formula	space group	theory	result	expt.
SnSrO3	P21/c	DFT (r2SCAN)	Vzz(Sr) -9.53 ×10²¹ V/m²; quadrupole asymmetry parameter for strontium 0.91; magnitude of e²qQ/h at the Sr site 70.3 MHz; position of the highest-frequency peak in the strontium NQR spectrum 10.9 MHz; Vzz(Sn) -14.4 ×10²¹ V/m²; quadrupole asymmetry parameter for tin 0.66	SnSrO3 (Pnma): field gradient asymmetry 0.73 (for Sr, by nuclear magnetic resonance), quadrupole coupling 31.6 MHz (for Sr, for ⁸⁷Sr, by nuclear magnetic resonance)
brenkite (Ca2CO3F2)	-	DFT (r2SCAN)	Vzz(Ca) -2.36 ×10²¹ V/m²; quadrupole asymmetry parameter for calcium 0.43; magnitude of e²qQ/h at the Ca site 2.33 MHz; position of the highest-frequency peak in the calcium NQR spectrum 0.490 MHz; Vzz(C) 3.16 ×10²¹ V/m²; quadrupole asymmetry parameter for carbon 0.02	-
CrTl2LiCl6	P-3m1	r2SCAN+U+rVV10	Vzz(Cr) -0.027 ×10²¹ V/m²; quadrupole asymmetry parameter for chromium 0.16; magnitude of e²qQ/h at the Cr site 0.097 MHz; position of the highest-frequency peak in the chromium NQR spectrum 0.049 MHz; Vzz(Cl) 9.77 ×10²¹ V/m²; quadrupole asymmetry parameter for chlorine 0.18	-
Pb3CoLa5	P63/mcm	DFT (r2SCAN)	Vzz(Co) 1.71 ×10²¹ V/m²; quadrupole asymmetry parameter for cobalt 0.00; magnitude of e²qQ/h at the Co site 17.4 MHz; position of the highest-frequency peak in the cobalt NQR spectrum 3.72 MHz; Vzz(Pb) 31.1 ×10²¹ V/m²; quadrupole asymmetry parameter for lead 0.50	-
K2VTe3O12	R-3m	DFT (r2SCAN)	Vzz(K) 0.15 ×10²¹ V/m²; quadrupole asymmetry parameter for potassium 0.00; magnitude of e²qQ/h at the K site 0.219 MHz; position of the highest-frequency peak in the potassium NQR spectrum 0.110 MHz; Vzz(V) -9.84 ×10²¹ V/m²; quadrupole asymmetry parameter for vanadium 0.00	-
CrLiF4	P21/c	r2SCAN+U	Vzz(Li) 0.134 ×10²¹ V/m²; quadrupole asymmetry parameter for lithium 0.40; magnitude of e²qQ/h at the Li site 0.129 MHz; position of the highest-frequency peak in the lithium NQR spectrum 0.066 MHz; Vzz(Cr) -6.07 ×10²¹ V/m²; quadrupole asymmetry parameter for chromium 0.13	-
ScCr6Si6	P6/mmm	DFT (r2SCAN)	Vzz(Sc) 0.17 ×10²¹ V/m²; quadrupole asymmetry parameter for scandium 0.00; magnitude of e²qQ/h at the Sc site 0.879 MHz; position of the highest-frequency peak in the scandium NQR spectrum 0.188 MHz; Vzz(Cr) -4.93 ×10²¹ V/m²; quadrupole asymmetry parameter for chromium 0.36	-
AuCoSc2C	P4/mmm	DFT (r2SCAN)	Vzz(Sc) -6.87 ×10²¹ V/m²; quadrupole asymmetry parameter for scandium 0.16; magnitude of e²qQ/h at the Sc site 36.5 MHz; position of the highest-frequency peak in the scandium NQR spectrum 7.81 MHz; Vzz(Co) -7.17 ×10²¹ V/m²; quadrupole asymmetry parameter for cobalt 0.00	-